DFT results

crystal & symmetry & system & method & remark & result & experiment \\
\hline
Pt7Sb & Fm-3m & - & GFN1-xTB (tight binding) & - & volume 16 Å³/atom & - \\
Y4RuCo & I422 & - & PET-OMat-S (machine-learned potential) & without LO-TO splitting & highest phonon wavenumber at q = 0 (without LO–TO splitting) 165 cm⁻¹ & - \\
PbMg4TeS2Se2 & No. 8 & - & SOGGA & doubtful & harmonic mean of the directional hole effective masses 0.448 m0 & - \\
Ni2SiO4 & No. 227 & +3% biaxial strain in the (111) plane & TASK & - & largest on-site spin moment 1.693 Bohr magnetons & Ni2SiO4 (Pnma): ordered moment = 2.08 μB (for Ni, the larger of two sites' moments, at 2 K, by neutron diffraction, on a powder) \\
Y2AuCu & No. 38 & - & PET-MAD-S 1.6 (machine-learned potential) & - & lowest Γ-point phonon frequency excluding acoustic modes (imaginary reported as negative) 95.24 cm⁻¹ & - \\
K2InH5 & P4/mmm & - & vdW-DF3-opt1 & without LO-TO splitting & highest phonon wavenumber at q = 0 (without LO–TO splitting) 1433 cm⁻¹ & - \\
In2GaTe2Se & No. 164 & - & HSEsol & - & volume 26 Å³/atom & - \\
Zr2NTe & No. 194 & - & PBEsol & - & DOS near EF (about ±0.2 eV) 0.394 states/eV per atom; GH 86.70 GPa; VRH Young's modulus 218.4 GPa; C11 246.9 GPa; C12 83.22 GPa; C13 109.2 GPa & - \\
ScNiZn4 & P-6m2 & - & PBEsol & without LO-TO splitting & highest phonon wavenumber at q = 0 (without LO–TO splitting) 317 cm⁻¹ & - \\
Sn3InO & No. 221 & -1% biaxial strain in the (001) plane & LDA & - & lowest Γ-point phonon frequency excluding acoustic modes (imaginary reported as negative) -176.0 cm⁻¹ & - \\
Ru3Ni & No. 187 & - & r²SCAN & - & computed energy gap 0.0 eV & - \\
TiAs2O6F2 & No. 164 & - & PBEsol & doubtful & harmonic mean of the directional hole effective masses 2.068 m0 & - \\
PdCu7 & No. 225 & - & PET-OMat-S (machine-learned potential) & - & incompressibility 141 GPa & - \\
ordered BaHf0.5Zr0.5O3 & No. 123 & -2.4% biaxial strain in the (001) plane, other dimensions held & r²SCAN & - & average nearest-neighbor distance ⟨dNN⟩ 2.217 angstrom; distance from zirconium to the closest atom in its first coordination shell 2.054 angstrom; distance from Zr to its farthest first-shell neighbor 2.092 angstrom & - \\
TaPt8 & No. 139 & +1.6% uniaxial strain along [100] & EAM (force field) & - & E_strained − E_unstrained 1.497 meV atom⁻¹; uniaxial stress (tension positive) 1.856 GPa & - \\
Ru3Ga & No. 225 & on the lattice of Fe3Ga & HSE12s & - & computed energy gap 0.0 eV & - \\
Rb2Sb2STe2Se & P1 & - & PBEsol & - & formation enthalpy -0.6 eV/atom & - \\
Mg2ScGe & P4/mmm & - & HSE06 & - & formation enthalpy -0.4 eV/atom & - \\
Ti4Cd3 & P6/mmm & - & r2SCAN+D3(BJ) & doubtful & formation enthalpy 0.1 eV/atom & - \\
Zn2TiO4 & Imma & on the lattice of Zn2HfO4 & HSE12s+SOC & - & computed energy gap 3.7 eV & unstrained Zn2TiO4 (cubic inverse spinel, Fd-3m): optical gap = 3.56 eV (direct Tauc plot, phase assigned within multiphase powder, diffuse reflectance Tauc plot) \\
zinc-blende AlAs & F-43m & - & GW (G0W0@PBE) & - & computed energy gap 2.0 eV & band gap = 2.17 eV (298 K) \\
ilmenite-type ZnGeO3 & No. 148 & +1.2% biaxial strain in the (0001) plane & r²SCAN & without LO-TO splitting & highest phonon wavenumber at q = 0 (without LO–TO splitting) 694 cm⁻¹ & - \\
TiZnIn2 & No. 123 & - & HISS & - & computed energy gap 0.0 eV & - \\
ScSb3Se4S2 & Pm & - & r2SCANh & - & computed energy gap 1.3 eV & - \\